LaAlTa2O8 (space group C2)
functional: GGA-PBE
calculated smallest valence-to-conduction band gap at the same k-point: 3.545 eV

LaYAl2O6 (space group R32, #155), +1.5% isotropic strain within the (10-10) plane
functional: MACE-MPA-0 (machine-learned potential)
remark: doubtful: the cells may differ in a second way, such as a distortion that only some of them made, so their differences needn't come from the stated change
strain energy per atom: 4.194 meV per atom
average in-plane normal stress (+ tensile, − compressive): 4.844 GPa

Mn2OSe (space group P-4m2, #115)
functional: GGA-PBEsol
remark: without LO-TO splitting
highest optical phonon frequency at Γ: 510 cm-1

ordered Zr0.5Ti0.5O2 (space group P4/mmm, #123)
functional: GW (G0W0 from PBE)
calculated smallest valence-to-conduction band gap at the same k-point: 2.726 eV
observed: Zr0.5Ti0.5O2 (alloy, Pbcn): band gap = 3.65 eV (diffuse reflectance at room temperature)